Simulation summary

MACE-MPA-0 (machine-learned potential) run on InGaSc₂O₆ (R3) finished: bulk modulus = 162 GPa
LDA run on Be₅CdO₆ (Cm), neutral beryllium-site vacancy (site 3 of 5), periodic cell with 36 atoms finished: calculated widest gap near the Fermi level = 2.882 eV, calculated gap between filled and empty levels = 0.000 eV
GGA-PBEsol run on hexagonal CdS(112̄0) surface, 8.3 Å thick film finished: ionization energy = 6.13 eV; vs measured: CdS (P63mc): ionisation energy 7.26 eV (photoemission)
GGA-PBEsol run on AlNb₂ (P6₃/mmc) finished: density of states within about 0.2 eV of the Fermi level = 0.745 states/eV per atom
PBEsol+D3(BJ) run on Ga₂PAs(112̄0) surface (P3m1), 5.9 Å thick film finished: ionization energy = 5.42 eV
GGA-PBE run on Cu₂AlN₂I (I4̄m2) finished: lattice constant a = 3.820 Å, lattice constant c = 11.33 Å, density = 6.207 g/cm³, mean distance to the nearest neighbour = 2.157 Å, shortest distance between two atoms = 2.002 Å
GGA-PBEsol run on Ga₆P₃AsSb₂ (Pm), neutral antimony-on-phosphorus antisite (site 3 of 3), periodic cell with 24 atoms finished: mean outward shift of the defect site's first shell of neighbours = 0.172 Å, largest shift of a host atom = 0.224 Å
GGA-PBEsol run on Na₂SbPN₄ (I4̄) (remark: doubtful) finished: mean distance from Sb to its 4 nearest neighbours = 1.996 Å
WC run on CsKSnCl₆(110) surface (F4̄3m), 11.2 Å thick film (remark: doubtful: it includes the strain energy of another functional's geometry) finished: surface energy = 0.08 J/m2
LDA run on L10 PtZn(110) surface (P4/mmm), 8.1 Å thick film (remark: doubtful: it includes the strain energy of another functional's geometry) finished: surface energy = 2.35 J/m2
GGA-PBE run on perovskite SrSnO₃ (Pnma) finished: calculated band gap = 1.72 eV; vs measured: band gap 4.1 eV
MACE-MPA-0 (machine-learned potential) run on α-HGaO₂(010) surface (Pnma), 7.4 Å thick film finished: surface energy = 1.20 J/m2